Calculations on monoclinic Y2WO6 with DFT-r2SCAN yield a m_e* of 5.53 mₑ.
With evGW0 from r2SCAN, we obtain for BaIr2P2 (P3121) a minimum direct band gap (evGW0) of 0.35 eV.
Calculations on TlNi2Se2 (I4/mmm) with DFT-r2SCAN yield a cell volume per atom of 20.2 A^3/atom. When it is measured, the volume is 20.04 Å³/atom (diffraction).
With DFT-HSE06, we obtain for GaBr3 (P63/mmc) a theoretical energy band gap of 2.20 eV.
With r2SCAN, of the electrons alone, at long wavelengths, we obtain for NaZnP (P63/mmc) a refractive index of 2.810 and a birefringence Δn of 0.628.
With DFT-HSE06, we obtain for Li2GeSe3 (Cmc21) a theoretical energy band gap of 1.45 eV.
Calculations on Na4ZnPCl3 (P-3m1) with r2SCAN+rVV10 yield a theoretical Kane energy E_P of the lowest direct interband transition of 5.94 eV.
With DFT-r2SCAN, we obtain for half-Heusler TiIrSb (F-43m) (temperature: 300) a r2SCAN Boltzmann-transport lattice thermal conductivity κ_l along the best-conducting direction at 300 K of 22.64 W/m-K, a smallest principal value of the lattice thermal conductivity tensor at 300 K from the Boltzmann transport equation with r²SCAN of 22.64 W/m-K, a ratio of maximum to minimum directional lattice thermal conductivity at 300 K from the Boltzmann transport equation with the r2SCAN functional of 1.00, a r2SCAN-BTE orientationally averaged lattice thermal conductivity at 300 K in the isotopically pure limit of 22.99 W/m-K, a r2SCAN BTE mode-averaged phonon linewidth normalized by frequency at 300 K of 0.4 % and a ratio of coherence conductivity κ_c to total lattice thermal conductivity κ_L at 300 K (BTE with the r2SCAN functional) of 0.0 %.
Calculations on ordered Ga0.375Al0.625 (Cmmm) with r2SCAN, for the best-conducting or the mean polarisation yield an E_pl of the lowest plasmon mode (best-conducting or average polarization) of 15.19 eV.
With DFT-r2SCAN, we obtain for OsSbS (P21/c) a high-frequency dielectric constant of 16.19, a lowest optical phonon frequency ω_opt(Γ) of 110 1/cm, an ω_max(Γ) with LO–TO splitting of 430 1/cm and a Pekar factor 1/ε_∞ − 1/ε_0 of 0.0198.
Calculations on KTlC4 (Immm) with r2SCAN+rVV10 yield a theoretical energy band gap of 0.00 eV.
With r2SCAN+rVV10, we obtain for Rb2Cr3Se4 (Cm) (remark: the magnetic order is undecided) a magnetization M of 0.00 Bohr magnetons per atom.
Calculations on monoclinic MoO2 (P21/c) with DFT-PBEsol yield a ρ_calc of 6.53 g/cm3 and a N(E_F) of 0.18 per eV per atom. In experiments on it, the density is 6.4 g/cm³ (283 K).
With r2SCAN+rVV10, we obtain for TaTeS (P3m1) a width of the spectral range with hyperbolic behavior of 0.00 eV, a chroma of 7, a CIELAB L* of 63, a CIELAB a* of 7, a CIELAB b* of 0.00 and a smallest eigenvalue of the plasma frequency tensor of 1.94 eV.
Calculations on LuReSi (Pnma) with DFT-r2SCAN yield a cell volume per atom of 17.0 A^3/atom.
With r2SCAN+rVV10, we obtain for KBaI3 (R3c) a cell volume per atom of 50.8 A^3/atom.
Calculations on AgBI4 (I-4) with r2SCAN+rVV10 yield a ρ_calc of 4.97 g/cm3 and a cohesive energy per atom of 2.68 eV/atom.
With DFT-r2SCAN, we obtain for CsBeP (C2/m) a cell volume per atom of 27.3 A^3/atom.
With DFT-PBEsol, we obtain for PdTiTe2 (Pmn21) a cell volume per atom of 25.0 A^3/atom.
With DFT-r2SCAN, we obtain for Mg2ZnWN4 (Pmn21) a magnetization M of 0.00 Bohr magnetons per atom.
Calculations on NaZnP7 (P1) with r2SCAN+rVV10 yield an enthalpy of formation of -0.18 eV/atom.
Calculations on Li2PO2N (Cmc21) with r2SCAN+rVV10 yield a ρ_calc of 2.67 g/cm3, an energy above the lowest-energy combination of other phases of -6 meV per atom and a cohesive energy per atom of 4.97 eV/atom.
With DFT-r2SCAN, we obtain for Ca4Pd6Ge7 (Im-3m) a cell volume per atom of 19.2 A^3/atom.
With rev-vdW-DF2, we obtain for Ba5Sb2Te4F8 (Fmm2) a cell volume per atom of 25.7 A^3/atom.